First-principles data

[HSE06] Zr3NbZn2 [P4/mmm]: theoretical bandgap energy = 0.0 eV
[HSE06] Ta2AlC [R-3m]: N(E) within ~0.2 eV of EF = 0.566 states/eV per atom, Fermi velocity averaged over the Fermi surface = 4.852 10⁵ m/s
[vdW-DF-cx] Fe2Co3Sn [P-3m1] (remark: doubtful: it includes the strain energy of another functional's geometry): E_f = 0.0 eV/atom
[HSE12s] La2PtPdP2 [P-6m2]: theoretical bandgap energy = 0.0 eV
[HSE06] HgGaAlSeTe3 [P1]: theoretical minimum direct energy gap = 1.847 eV
[r²SCAN] In2Al3P2Sb3 [R3m]: mean atomic volume = 28 A^3/atom
[TASK] Li2SnO3 [Cmmm]: theoretical minimum direct energy gap = 4.549 eV
[HSE06] ordered Sn0.75Ge0.25O [R3]: density ρ = 5.913 g/cc, mean nearest-neighbour (NN) spacing = 2.031 Å, unit-cell parameter a = 7.258 Å, unit-cell edge length c = 9.099 Å, mean Sn–neighbor distance (3 nearest neighbors) = 2.156 Å, mean Ge–neighbor distance (3 nearest neighbors) = 1.923 Å
[rVV10] Ti2ZrSnS8 [Cm]: mean atomic volume = 22 A^3/atom
[HSE06] LuCo2Ge2 [I4/mmm], +1.5% uniaxial deformation along [001]: N(E) within ~0.2 eV of EF = 0.227 states/eV per atom, energy difference ΔE with respect to the unstrained lattice = 2.128 meV per atom, σ (uniaxial, tension positive) = 2.902 GPa
[r²SCAN] RaSnCl3F3 [P1] (remark: doubtful: the cell and its end members may not have kept one structure): RaSnF6–RaSnCl6 mixing energy (R-3 endmembers as reference) = 27.94 meV per atom
[SevenNet-l3i5 (machine-learned potential)] BaSiF6 [R-3m]: mean atomic volume = 14 A^3/atom; vs measured: volume = 13.08 Å³/atom (diffraction)
[r²SCAN] MgIn3O [Pm-3m] (remark: without LO-TO splitting): highest phonon wavenumber at q = 0 (without LO–TO splitting) = 136 cm-1
[r²SCAN] ZrTi4MoN6 [P3m1]: N(E) within ~0.4 eV of EF = 0.451 states/eV per atom
[PBEsol] Hg6S2Te3Se [P1]: B0 = 48 GPa
[HSE06] HgZn3STe3 [R3m]: theoretical minimum direct energy gap = 0.549 eV
[PBEsol] half-Heusler ZrNiGe [F-43m]: average electron effective mass = 0.64 mₑ
[r²SCAN] Al2SiO [I-42d]: E_f = -1.0 eV/atom
[HSE06] SrAg2Zn [R3m]: E_f = -0.2 eV/atom
[rVV10] ordered Al0.5In0.5Se2 [C2/m]: mean atomic volume = 25 A^3/atom
[SOGGA] Si5C2Ge3 [Cm]: N(E) within ~0.2 eV of EF = 0.103 states/eV per atom
[PBEsol] NaCaLuH6 [P-6], -1% biaxial strain parallel to (0001): mean atomic volume = 10 A^3/atom
[r²SCAN] TiTe2 [Fdd2]: density ρ = 5.577 g/cc, mean nearest-neighbour (NN) spacing = 2.731 Å, unit-cell parameter a = 11.18 Å, b lattice parameter = 26.08 Å, unit-cell edge length c = 7.431 Å, Ti-site bond length averaged over the 4 nearest neighbours = 2.768 Å; vs measured: TiTe2 (P-3m1): density = 6.24 g/cm³
[r2SCAN+D3(BJ)] Zr3SSe5 [P3m1], +2% biaxial strain parallel to (0001): energy difference ΔE with respect to the unstrained lattice = 8.666 meV per atom, mean biaxial stress (tension positive) = 2.676 GPa